DFT results

Ir3 Ni1 [R-3m, No. 166] by DFT-PBEsol => ρ_calc 19.83 g/cm³, mean NN distance 2.596 Å, unit cell dimension a 2.683 Å, lattice constant c 25.60 Å, mean distance between the iridium site and the 12 closest atoms 2.672 Å
Al1 Co1 Mn2 [F-43m, No. 216] by PBEsol+SOC => maximum spin magnetic moment on a single atom 3.049 Bohr magnetons, maximum absolute m_orb over all atomic sites 0.059 Bohr magnetons
Hf2 S4 Se6 Sn3 [P3m1, No. 156], ε_biax = +0.75% in the (0001) plane by r2SCAN+rVV10 => direction-averaged hole mass m_h (harmonic mean) 0.302 m_e
Nb2 Re2 S5 Te3 [P3m1, No. 156], ε_biax = +1% in the (0001) plane by DFT (LDA) => density of states N(E) averaged over approximately E_F ± 0.4 eV 0.748 states/eV per atom
In1 Ni2 U1 [Fm-3m, No. 225], ε_biax = +1.2% in the (001) plane by DFT-PBEsol => mean atomic volume 16.5 A^3/atom
MgNb2O6 (magnesium niobate) [P-31m, No. 162] by HSE12 => calculated min. direct gap 5.352 eV; vs observed: MgNb2O6 (Pbcn): optical gap 4.2 eV (single crystal, 15 K, optical absorption edge)
MgSn2HgTe4 [P2/m] by OFR2 (remark: doubtful: it includes the strain energy of another functional's geometry) => formation energy from the elements -0.35 eV/atom
C6H2F4 [P21/c] by HSE06+D3(BJ) (remark: doubtful: it includes the strain energy of another functional's geometry) => formation energy from the elements -0.63 eV/atom